With r²SCAN, we obtain for LiBa3TcO6 in C2/c an effective mass of electrons of 4.70 mₑ.

Calculations on Ag6Zn6In in P6/mmm with r²SCAN yield an occupation n_5p per In atom of 2.8 and a barycentre of the filled part of the In 5p band referenced to the Fermi energy of -3.29 eV.

Calculations on Li2NiAl8 in P4/mmm with r²SCAN yield a spectral extent of optical hyperbolicity of 0.00 eV and an average interband ε₂ between 800 and 2500 nm of 57.

With r2SCAN+rVV10 shifted to the HSE06 gap, we obtain for NaTl2PSe4 in I-42m a n(E ⊥ c) at 589 nm of 3.24 and a c-axis refractive index at 589 nm of 2.98.

Calculations on Ce(AsO4)F in Pnma with r²SCAN yield an EFG Vzz (Ce) of -13.7 ×10²¹ V/m², a quadrupole asymmetry parameter for cerium of 0.94, an EFG Vzz (As) of 4.45 ×10²¹ V/m², a quadrupole asymmetry parameter for arsenic of 0.24, an absolute value of the nuclear quadrupole coupling constant of arsenic of 33.5 MHz and a maximum arsenic nuclear quadrupole resonance (NQR) frequency of 16.9 MHz.

Calculations on C14H18ClNO2 in P-1 with r2SCAN+rVV10 shifted to the HSE06 gap yield a n(589 nm) at 41° from the b axis of 1.58, a principal refractive index at 589 nm (40° from a) of 1.71 and a principal index of refraction at λ = 589 nm with vibration direction 17° from c of 1.79.

Calculations on TaRu3 in Imm2 with r²SCAN yield a 44 component of the elastic stiffness tensor in Voigt notation of 147 GPa, a 55 component of the elastic stiffness tensor in Voigt notation of 134 GPa and a 66 component of the elastic stiffness tensor in Voigt notation of 121 GPa.

With r2SCAN+rVV10, we obtain for Rb3InBr4 in I4/mmm a mean Bader basin volume V_Bader of Rb of 29.1 Å3, a mean Bader basin volume V_Bader of In of 34.1 Å3 and a mean Bader basin volume V_Bader of Br of 46.4 Å3.

Calculations on SrGaC in C2/m with r²SCAN yield a formation energy per atom of -0.35 eV per atom.

With r²SCAN, we obtain for LaIrPdSn2 in P4/nmm an occupation n_5d per La atom of 2.0, a barycentre of the filled part of the La 5d band referenced to the Fermi energy of -2.46 eV, an occupation n_4f per La atom of 0.2, a barycentre of the filled part of the La 4f band referenced to the Fermi energy of -1.83 eV, an occupation n_5d per Ir atom of 8.1 and a barycentre of the filled part of the Ir 5d band referenced to the Fermi energy of -2.72 eV.

Calculations on C3H5N7O7 in Pc with r2SCAN+rVV10 yield a volume per atom of 9.6 Å³/atom. When it is measured, the volume is 9.97 Å³/atom (170 K, diffraction).

Calculations on La3ScZn4 in P4/mmm with r²SCAN yield an imaginary part of the interband dielectric function at 3 eV of 8.4 and an imaginary part of the interband dielectric function at 5 eV of 6.6.

With r²SCAN, we obtain for Ca2Ir4ZnAs3 in P-4m2 a Fermi-level DOS including spin-orbit effects of 0.44 per eV per atom.

With r²SCAN, we obtain for Fe3RhPt12 in P4/mmm a mean Bader basin volume V_Bader of Fe of 9.5 Å3, a mean Bader basin volume V_Bader of Rh of 13.5 Å3 and a mean Bader basin volume V_Bader of Pt of 16.1 Å3.

Calculations on Ti3SiN in Cmcm with r²SCAN yield a bare intraband plasma frequency ħω_p of 3.41 eV, a smallest principal Drude plasma energy ħω_p of 2.18 eV, a lowest plasmon frequency of 16.94 eV, a quasi-static Q_LSPR (−ε1/ε2) at 633 nm of 0.02, an opaque-surface solar absorptance α_sol of 45 % and a VLT (10 nm film) of 28 %.

With r2SCAN+U, we obtain for K2U3TaO12 in C2/m an effective mass of electrons of 39.00 mₑ.

With r²SCAN, we obtain for Ti5Sn3 in P63/mcm a ρλ along the worst axis of 33.9 ×10⁻¹⁶ Ω m².

Calculations on Ba2AlNpS6 in Fm-3m with r²SCAN yield a CIELAB lightness L* of 56, a CIE a* of -6, a b* of -1 and a chroma C* of 6.

Calculations on ScZn11Al in C2/m with r²SCAN yield a 46 component of the elastic stiffness tensor in Voigt notation of 0.1 GPa.

With r²SCAN, we obtain for NaLiTa2Se4 in P-3m1 a density-of-states mass of conduction electrons of 1.8 mₑ, an effective conduction band density of states (300 K) of 6.3e+19 per cm³, a ΔE to next CB of 0.65 eV, a hole effective mass mh* of 0.69 mₑ, a density of states effective mass of holes of 0.68 mₑ and an effective density of states in the valence band at 300 K of 1.4e+19 per cm³.

Calculations on Cd3Ge5Cl16 in Cm with r2SCAN+rVV10 yield a computed energy gap of 3.41 eV.

Calculations on MoRh2Pt4 in C2/m with r²SCAN yield a D(EF) of 0.83 per eV per atom.

Calculations on Ce2H2BrCl3 in P3m1 with r2SCAN+rVV10 yield an average partial charge on cerium by Bader partitioning of 1.95 e, an average partial charge on hydrogen by Bader partitioning of -0.58 e, an average partial charge on bromine by Bader partitioning of -0.64 e and an average partial charge on chlorine by Bader partitioning of -0.70 e.

With r²SCAN, we obtain for Ti5Ga2Ge in I4/mcm a formation energy per atom of -0.53 eV per atom.